At the DFT (PBEsol) level, Ta<sub>2</sub>WN<sub>3</sub> (space group P-62c, no. 190) shows a lowest q = 0 optical phonon frequency ν<sub>opt</sub> (minus sign if imaginary) of 107.1 cm⁻¹.

At the HSE06 hybrid DFT level, Al<sub>2</sub>NP (space group P3m1, no. 156) shows a calculated band gap of 0.33 eV.

At the DFT (PBEsol) level, Sr<sub>2</sub>ScAlO<sub>6</sub> (space group Fm-3m, no. 225) shows a compression modulus of 148 GPa.

At the r2SCAN meta-GGA level, Ra<sub>2</sub>SrHf<sub>2</sub>O<sub>7</sub> (space group I4/mmm, no. 139) shows a mean atomic volume of 16.1 Å³/atom.

According to DFT-LDA, K<sub>2</sub>GaH<sub>5</sub> (space group P4/mmm, no. 123) (keeping the K<sub>2</sub>AlH<sub>5</sub> lattice) (remark: without LO-TO splitting) has a top zone-centre optical mode of 1510 cm⁻¹.

According to r2SCAN meta-GGA, HfPdGeSi (space group Pmn2<sub>1</sub>, no. 31) (keeping the TiPdGeSi lattice) has a lowest q = 0 optical phonon frequency ν<sub>opt</sub> (minus sign if imaginary) of 88.23 cm⁻¹.

At the DD-r2SCANH level, GaPOS<sub>3</sub> (space group P1, no. 1) (-1.2% strain applied along the [001] axis) shows a calculated band gap of 4.91 eV.

According to DFT (PBEsol), CuSn<sub>2</sub>GaO<sub>4</sub> (space group C2/m, no. 12) (+2% strain applied along the [001] axis) has a mean atomic volume of 14.0 Å³/atom.

According to PET-OMat-S (machine-learned potential), Ru<sub>3</sub>Mo<sub>3</sub>N<sub>4</sub> (space group P4mm, no. 99) (remark: without LO-TO splitting) has a top zone-centre optical mode of 540 cm⁻¹.

At the DFT (PBEsol) level, Ba4PbTeSe4 (space group I4/m) (on the lattice of Sr4PbTeSe4) shows an ε<sub>s</sub> of 18.0.

According to DFT (PBEsol), CrSb<sub>2</sub> (chromium diantimonide) (space group I4/mcm, no. 140) has a net magnetic moment μ of 0.63 μB/atom. Experimentally, CrSb2 (I4/mcm) has a saturation moment per atom of 0.4 μB (saturation moment).

At the DFT (PBEsol) level, Ag<sub>7</sub>P (space group Fm-3m, no. 225) shows a lowest q = 0 optical phonon frequency ν<sub>opt</sub> (minus sign if imaginary) of 23.76 cm⁻¹.